Simulation summary

Compound & Symmetry & Case & Method & Remark & Result & measured \\
\hline
tetragonal Co$_8$W$_3$Nb & #115 & - & PBEsol+DMFT & - & largest lasting magnetic moment of any d shell in the paramagnetic regime 0.355 Bohr magnetons; largest instantaneous d-electron local moment 1.744 Bohr magnetons; quasiparticle mass renormalisation 1.437 & - \\
rhombohedral SnCo$_7$FeTa$_3$ & #160 & at 3 GPa & SCAN+rVV10 & - & theoretical electronic band gap 0.0 eV & - \\
PMCA copper zinc tin sulfide & - & - & GGA-PBEsol & - & average DOS within approximately ±0.2 eV of the Fermi level 0.070 states/eV per atom & - \\
cubic IrMn$_3$ & #223 & - & MACE-MPA-0 (machine-learned potential) & not the ground state & Voigt–Reuss–Hill shear modulus 90.27 GPa; Hill-averaged Young's modulus 232.8 GPa; C$_{11}$ 389.7 GPa; C$_{12}$ 81.70 GPa; C$_{44}$ 62.16 GPa; isotropic Poisson ratio (VRH) 0.289 & - \\
triclinic C$_{13}$H$_{12}$N$_2$O$_2$ & #2 & at 3 GPa & rVV10 & - & maximum distance from H to its first-shell neighbors 1.096 Å; volume change -13.59 % & - \\
orthorhombic Co$_3$Ba$_2$P$_3$ & #71 & on the lattice of Ba2Pd3P3 & PBEsol+DMFT & - & largest lasting magnetic moment of any d shell in the paramagnetic regime 1.298 Bohr magnetons; largest instantaneous d-electron local moment 1.685 Bohr magnetons; quasiparticle mass renormalisation 3.117 & - \\
monoclinic Mo$_2$Nb$_2$Ti$_3$ & #12 & - & r²SCAN & - & average DOS within approximately ±0.2 eV of the Fermi level 1.148 states/eV per atom & - \\
orthorhombic WNb$_4$B$_6$ & #65 & - & PET-OMat-S (machine-learned potential) & - & bulk modulus 266 GPa & - \\
hexagonal zirconium mononitride (ZrN) & #189 & on the lattice of ZrO & r²SCAN & - & C$_{33}$ 483.6 GPa; C$_{44}$ 125.2 GPa; isotropic Poisson ratio (VRH) 0.319; longitudinal sound velocity v$_l$ (polycrystalline) 7.262 km/s; v$_t$ (polycrystal) 3.744 km/s; Debye characteristic temperature from elastic data 532.4 K & unstrained ZrN (Fm-3m): Poisson's ratio 0.22 (sound velocity), Debye temperature 515 K (calorimetric) \\
tetragonal Al$_3$Cr$_4$Hf & #123 & - & PBEsol+DMFT & - & largest lasting magnetic moment of any d shell in the paramagnetic regime 2.786 Bohr magnetons; largest instantaneous d-electron local moment 3.205 Bohr magnetons & - \\
Ni3AgSn2Sb & Cm & +3% biaxial strain in the (100) plane & HISS & - & average volume per atom 17 Å3/atom & - \\
rhombohedral In$_2$ScYN$_4$ & #160 & - & GGA-PBEsol & - & average volume per atom 13 Å3/atom & - \\